- GaCuS2 [P3m1]: SevenNet-l3i5 (machine-learned potential) bulk modulus 69 GPa; vs observed: GaCuS2 (I-42d): bulk modulus 97 GPa
- CsGeI2Br [P4/mmm]: LDA computed minimum direct band gap 0.502 eV
- ordered Hf0.5Zr0.5O2 [P21], +1.6% biaxial strain in the (100) plane: HSE06@PBE computed minimum direct band gap 5.729 eV
- Ga2CS [R3m], +2% uniaxial strain along [0001]: GGA-PBEsol computed energy band gap 0.8 eV
- SnZnO2 [P4mm]: LDA ΔEf -1.4 eV/atom
- anatase-type SnO2, +2.4% biaxial strain in the (001) plane, other dimensions held: revPBE+D3(BJ) strain energy 15.67 meV atom⁻¹, mean in-plane stress σ∥ (positive = tensile) 6.963 GPa
- 1T-TaS2 [P-3m1]: LDA lowest optical phonon frequency at Γ (imaginary shown as negative) 227.3 cm-1
- Cu7Ag2Pd3 [P-4m2]: PET-OMat-S (machine-learned potential) C44 64.59 GPa
- BaLiH3 [Pm-3m]: PBE0@PBE computed energy band gap 3.9 eV
- ordered GaTe0.5S0.5 [P4/mmm]: GGA-PBEsol computed energy band gap 0.0 eV
- Nb4O5S5 [P-1]: SevenNet-0 (machine-learned potential) (remark: without LO-TO splitting) highest optical phonon frequency at Γ 785 cm-1
- In2Ga2S2TeSe [P31m]: PBEsol+D3(BJ) (remark: doubtful: it includes the strain energy of another functional's geometry) ΔEf -0.4 eV/atom